Simulation summary

Calculations on HgZn2SeTe2 in Imm2 (-0.5% uniaxial strain along [010]) with HISS (remark: without LO-TO splitting) yield a highest zone-center phonon frequency of 202 cm-1.

When unstrained PbO2 (P42/mnm) is measured, the highest zone-centre phonon is 653 cm⁻¹ (Raman). Calculations on beta-PbO2 in P42/mnm (+1% biaxial strain in the (110) plane) with DFT-PBEsol (remark: without LO-TO splitting) yield a highest zone-center phonon frequency of 599 cm-1.